{"formula": "RuCu3", "sg": "P-6m2", "xc": "DFT-LDA", "volume [Å³ per atom]": 11.7}
{"formula": "Sc5Ga3N8", "sg": "Immm", "xc": "DFT (PBEsol)", "volume [Å³ per atom]": 10.6}
{"formula": "TaBiO5", "sg": "C2/c", "xc": "DFT (PBEsol)", "volume [Å³ per atom]": 17.2}
{"formula": "BaSrAl2Ga2O8", "sg": "P-3", "xc": "DFT (PBEsol)", "volume [Å³ per atom]": 14.0}
{"formula": "CaNa2SiSTe3", "sg": "Cm", "xc": "PET-OMat-S (machine-learned potential)", "volume [Å³ per atom]": 29.1}
{"formula": "YCuHfS4", "sg": "Imma", "xc": "PET-OMAD-S (machine-learned potential)", "volume [Å³ per atom]": 20.7}
{"formula": "BaCuAg", "sg": "Amm2", "xc": "HSEsol", "volume [Å³ per atom]": 26.8}
{"formula": "Zr2ZnIn", "sg": "I4/mmm", "xc": "MACE-MPA-0 (machine-learned potential)", "volume [Å³ per atom]": 20.4}
{"formula": "PbHg4Se2Te3", "sg": "R3m", "xc": "GAM", "volume [Å³ per atom]": 38.9}
{"formula": "PdNiGe2Si2", "sg": "R-3m", "xc": "DFT (r2SCAN)", "volume [Å³ per atom]": 15.7}
{"formula": "Ga2AsSb", "sg": "Cm", "case": "uniaxially strained by -1.5% along [100]", "xc": "DFT (r2SCAN)", "volume [Å³ per atom]": 25.4}
{"formula": "Bi2TaNbO8", "sg": "P2", "xc": "SevenNet-0+D3(BJ) (machine-learned potential)", "volume [Å³ per atom]": 13.5}
{"formula": "K3La3S3Te2Se", "sg": "Cm", "xc": "hybrid DFT (HSE06)", "volume [Å³ per atom]": 32.9}
{"formula": "Ba2RhTaO6", "sg": "Fm-3m", "xc": "PET-OMAD-S (machine-learned potential)", "volume [Å³ per atom]": 13.0}
{"formula": "In3Ga5P2As6", "sg": "R3m", "case": "+0.8% biaxial strain in the (0001) plane", "xc": "CAM-B3LYP", "volume [Å³ per atom]": 24.5}
{"formula": "SrCa3Rh4Sn4", "sg": "I4mm", "xc": "DFT (r2SCAN)", "volume [Å³ per atom]": 23.9}
{"formula": "TaPt2Ni", "sg": "I-4m2", "xc": "N12", "volume [Å³ per atom]": 14.4}
{"formula": "GaB2NAs2", "sg": "P3m1", "xc": "WC", "volume [Å³ per atom]": 13.3}
{"formula": "Sc3HfAl8", "sg": "P3m1", "xc": "DFT (PBEsol)", "volume [Å³ per atom]": 17.5}
{"formula": "Y3Cu3SiGe2", "sg": "P-62m", "xc": "PET-OMat-S (machine-learned potential)", "volume [Å³ per atom]": 18.5}
{"formula": "Ge3SeTe2", "sg": "Immm", "xc": "DFT (r2SCAN)", "volume [Å³ per atom]": 25.1}
{"formula": "HfZn2", "sg": "P-3m1", "xc": "vdW-DF3-opt2", "volume [Å³ per atom]": 16.2, "experimental value": "HfZn2 (Fd-3m): volume = 16.34 Å³/atom (diffraction)"}
{"formula": "YAgCu", "sg": "I4mm", "xc": "DFT (r2SCAN)", "volume [Å³ per atom]": 19.4}
{"formula": "Ge3SSe5", "sg": "P3m1", "xc": "r2SCAN+rVV10", "volume [Å³ per atom]": 22.4}
{"formula": "Ta5NbN6", "sg": "Imm2", "xc": "LAK", "volume [Å³ per atom]": 11.7}
{"formula": "RbLiZrF6", "sg": "P312", "xc": "PBEsol+U", "volume [Å³ per atom]": 17.2}
{"formula": "CsCl-type strontium monoxide", "xc": "N12", "volume [Å³ per atom]": 14.7, "experimental value": "SrO (Fm-3m): volume = 17.01 Å³/atom (diffraction)"}
{"formula": "ScHfMo4", "sg": "F-43m", "case": "at 10 gigapascals", "xc": "TM", "volume [Å³ per atom]": 17.0}
{"formula": "CuAg7Ge", "sg": "Imm2", "xc": "hybrid DFT (HSE06)", "volume [Å³ per atom]": 17.1}
{"formula": "LaCaNi4In2", "sg": "P-6m2", "xc": "GAM", "remark": "doubtful: it relaxed to a cell whose proportions differ from the given one's by over 8%", "volume [Å³ per atom]": 19.8}
{"formula": "Nb2CuCS2", "sg": "P3m1", "case": "at 10 gigapascals", "xc": "DFT (r2SCAN)", "volume [Å³ per atom]": 13.9}
{"formula": "LiScAuAl", "sg": "F-43m", "xc": "DFT (r2SCAN)", "volume [Å³ per atom]": 16.4}